DFT results

Q: What does PBEsol give for C₂NTi₆ (space group P4₂/mnm)?
A: The mean atomic volume is 12.6 Å^3/atom.

Q: What does r2SCAN give for CaGaIrO₆Sr (space group Cm)?
A: The mean atomic volume is 11.7 Å^3/atom.

Task: estimate the HSE06+D3 result for ScClI2 (space group C2/m).
Answer: mean atomic volume 37.4 Å^3/atom

Q: What does r2SCAN give for HfTiRh2Si2 (space group Pmn21)?
A: The mean atomic volume is 15.0 Å^3/atom.

Task: estimate the HISS result for TiV₅ (space group P2/m) (remark: doubtful: it relaxed to a cell whose proportions differ from the given one's by over 8%).
Answer: mean atomic volume 13.6 Å^3/atom

Q: What does r2SCAN+D3(BJ)-ATM+SOC give for Al₄GaInP₂Sb₄ (space group Cm)?
A: The mean atomic volume is 26.6 Å^3/atom.

Q: What does PET-OMat-S (machine-learned potential) give for Ni2AuIn (space group P6mm)?
A: The mean atomic volume is 16.7 Å^3/atom.

Task: estimate the PBEsol result for Rh5Cu2 (space group Immm).
Answer: mean atomic volume 13.0 Å^3/atom

Q: What does PBEsol give for Hf₄N₂O₃ (space group C2/m)?
A: The mean atomic volume is 11.9 Å^3/atom.

Q: What does LDA give for Ag₂BiK₄Sb (space group Amm2)?
A: The mean atomic volume is 31.2 Å^3/atom.

Q: What does PBEsol give for Co₃IrTi₂ (space group R3̄m)?
A: The mean atomic volume is 12.7 Å^3/atom.

Task: estimate the HSE06+D3 result for MoSSe (space group Pnnm).
Answer: mean atomic volume 18.9 Å^3/atom

Task: estimate the HSE06 result for TiTa2Nb3Ge3 (space group R3).
Answer: mean atomic volume 17.9 Å^3/atom

Q: What does r2SCAN give for B19 PtTi (space group Pmma)?
A: The mean atomic volume is 15.5 Å^3/atom.
When PtTi (Pm-3m) is measured, the volume is 16.26 Å³/atom (diffraction).

Q: What does HSE06 give for F₆Fr₃Ir (space group Fm3̄m)?
A: The mean atomic volume is 23.3 Å^3/atom.

Task: estimate the SevenNet-0 (machine-learned potential) result for CaGeMg (space group P4/nmm).
Answer: mean atomic volume 23.9 Å^3/atom

Task: estimate the r2SCAN result for AgAu₃Hg₄SSe₃ (space group P1) (remark: doubtful: it relaxed to a cell whose proportions differ from the given one's by over 8%).
Answer: mean atomic volume 26.5 Å^3/atom

Q: What does MACE-MPA-0 (machine-learned potential) give for SbScY (space group P4/nmm)?
A: The mean atomic volume is 25.9 Å^3/atom.

Task: estimate the r2SCAN result for Cd₃S₃Te₂Zn₂ (space group Cm).
Answer: mean atomic volume 26.4 Å^3/atom

Task: estimate the HSE06 result for Ruddlesden-Popper O₄Sr₂Ti (space group I4/mmm).
Answer: mean atomic volume 13.5 Å^3/atom
As measured, it has a volume of 13.58 Å³/atom (diffraction).

Q: What does r2SCAN give for Cu3AgGa4O8 (space group R-3m)?
A: The mean atomic volume is 11.2 Å^3/atom.

Task: estimate the PET-OMAD-S (machine-learned potential) result for AlLaPtSi₂ (space group I4mm).
Answer: mean atomic volume 18.5 Å^3/atom

Task: estimate the r2SCAN+D3(BJ)+SOC result for S₄TaW (space group Pmmn).
Answer: mean atomic volume 18.7 Å^3/atom

Task: estimate the vdW-DF2 result for CrNb₂V (space group C2).
Answer: mean atomic volume 16.2 Å^3/atom